## LaCuGa3 (P4/nmm)
r²SCAN results
V/N: 19 Å³ per atom
lab value: LaCuGa3 (I4mm): volume = 19.17 Å³/atom (293 K, diffraction)

## Nb8W2Mo (C2/m)
r²SCAN results
V/N: 17 Å³ per atom

## tin sesquioxide (P2_1/c)
r2SCAN+rVV10 results
V/N: 15 Å³ per atom

## cerium palladium antimonide (Ce2Pd9Sb3) (Cmcm)
r²SCAN results
V/N: 19 Å³ per atom
lab value: volume = 18.48 Å³/atom (diffraction)

## MnZn5 intermetallic (Cmmm)
r²SCAN results
V/N: 14 Å³ per atom

## scandium titanium oxide (Sc2Ti2O7) (C2/m)
r²SCAN results
V/N: 13 Å³ per atom

## La4Ge2Bi (I-42d)
r2SCAN+rVV10 results
V/N: 31 Å³ per atom

## PdSn7W8O32 (C2)
r2SCANh results
V/N: 14 Å³ per atom

## Ni2TaGa (Fm-3m)
r²SCAN results
V/N: 13 Å³ per atom
lab value: volume = 13.05 Å³/atom (diffraction)

## ScRu2Sn intermetallic (Fm-3m)
r2SCAN+rVV10 results
V/N: 16 Å³ per atom

## TaIr2Zn intermetallic (I4/mmm)
r²SCAN results
V/N: 15 Å³ per atom

## LaRb2IO6 (R-3m)
r²SCAN results
V/N: 18 Å³ per atom

## Ti3GeO8 (C222)
HSEsol results
V/N: 11 Å³ per atom

## La4Te3S (R-3m)
r²SCAN results
V/N: 32 Å³ per atom

## ScWTc2 intermetallic (Fm-3m)
r²SCAN results
V/N: 16 Å³ per atom

## rock-salt ScN (Fm-3m)
r2SCANh results
V/N: 11 Å³ per atom
lab value: volume = 11.46 Å³/atom (diffraction)

## ScZrC2 (R-3m)
r²SCAN results
V/N: 13 Å³ per atom

## WRu7 intermetallic (Fm-3m)
r²SCAN results
V/N: 14 Å³ per atom

## CoIn8P7F48 (P-1)
r²SCAN results
V/N: 15 Å³ per atom

## gallium aluminum oxide (Ga7AlO12) (P-1)
HSE results
V/N: 10 Å³ per atom

## magnesium iridium oxide (Mg3Ir2O9) (R-3c)
r²SCAN results
V/N: 12 Å³ per atom

## HfPt3 intermetallic (Pmmn)
r²SCAN results
V/N: 16 Å³ per atom
lab value: HfPt3 (P63/mmc): volume = 15.83 Å³/atom (diffraction)

## scandium zirconium oxide (Sc4ZrO) (R-3m)
r²SCAN results
V/N: 20 Å³ per atom

## titanium vanadium carbide (TiVC) (I-42d)
GGA-PBEsol results
V/N: 12 Å³ per atom

## lithium calcium tin selenide (LiCa7Sn4Se16) (C2/m)
r²SCAN results
V/N: 28 Å³ per atom

## MnAl3 intermetallic (I4/mmm)
r²SCAN results
V/N: 14 Å³ per atom

## Sr3Pd3Sn intermetallic (Cmcm)
r2SCAN+rVV10 results
V/N: 26 Å³ per atom

## Ga2SeS (P-3m1)
HSE06+D3 results
V/N: 22 Å³ per atom

## ZrSrSi2O7 (P2_1/c)
r²SCAN results
V/N: 13 Å³ per atom
lab value: volume = 13.28 Å³/atom (295 K, diffraction)

## scandium iridium molybdenum oxide (Sc15IrMo8O48) (Fmm2)
r²SCAN results
V/N: 12 Å³ per atom

## bismuth indium oxide (Bi3InO6) (P-1), no spin
r2SCANh results
V/N: 17 Å³ per atom

## lanthanum metaborate (C2/c)
r²SCAN results
V/N: 11 Å³ per atom
lab value: volume = 10.60 Å³/atom (diffraction)